crystal  space group  case  method  remark  result  measured
WSi2  Fm-3m  -  GGA-PBE  -  V/N 17.1 Å^3/atom  WSi2 (I4/mmm): volume = 13.48 Å³/atom (diffraction)
Pb₂HfSnO₆  I4mm, no. 107  -  SevenNet-0 (machine-learned potential)  -  V/N 14.3 Å^3/atom  -
NaFeSn2O6  C2/c  +1.6% biaxial strain in the (001) plane, other dimensions held  optB88-vdW  not the ground state  computed Eg 0.45 eV  -
BaSrMgWO₆  F4̄3m, no. 216  -  HSE06@PBE  -  computed Eg 4.60 eV  -